DFT results

According to one-shot HSE06 on r2SCAN+rVV10 orbitals and geometries, an unsupported (11-20) slab of corundum-type α-Al2O3 (space group R-3c) containing 6 cation layers (indexed on a 4.8 × 4.8 × 13.0 Å cell, with 2 HF taken up on each face per 36 Å² cell) (remark: not checked against measurements; sensitive to the arrangement of H) has a ΔIP vs. bare film (bulk VBM reference, mean of both surfaces) of -0.76 eV.
According to r2SCAN-D4//ωB97X-D3(BJ), the reactant complex of the gas-phase reaction HfCpCl3 + SiH3OH → Hf(OSiH3)Cl3 + CpH (singlet; second reactant: a molecular model of a lone silanol, in its smallest model; surface modeled: silica) (remark: not checked against measurements) has a ΔH_298 with respect to the isolated reactants of -41.2 kJ/mol.
At the r²SCAN level, Li2LaTa2O7 (I4/mmm) shows an a-axis length of 3.970 Å and a c lattice constant of 18.249 Å. In the lab, Li2LaTa2O7 (I4/mmm) shows a = 3.925, c = 19.089 Å (diffraction).
According to HSE06-D3(BJ)//r2SCAN+rVV10, the reaction AsH3(g) → AsH2* + H* (dissociative adsorption; AsH2 goes to the Ge atom and H to the Sn atom) at neighbouring atoms of two dimers in one row (bare Ge and bare Sn) on 2×1-reconstructed clean Ge(001) (2.56 nm² cell) (remark: r2SCAN+rVV10 missed its lab check on barriers; the adsorbed state is at another site) has a forward reaction barrier from the adsorbed state of 0.76 eV.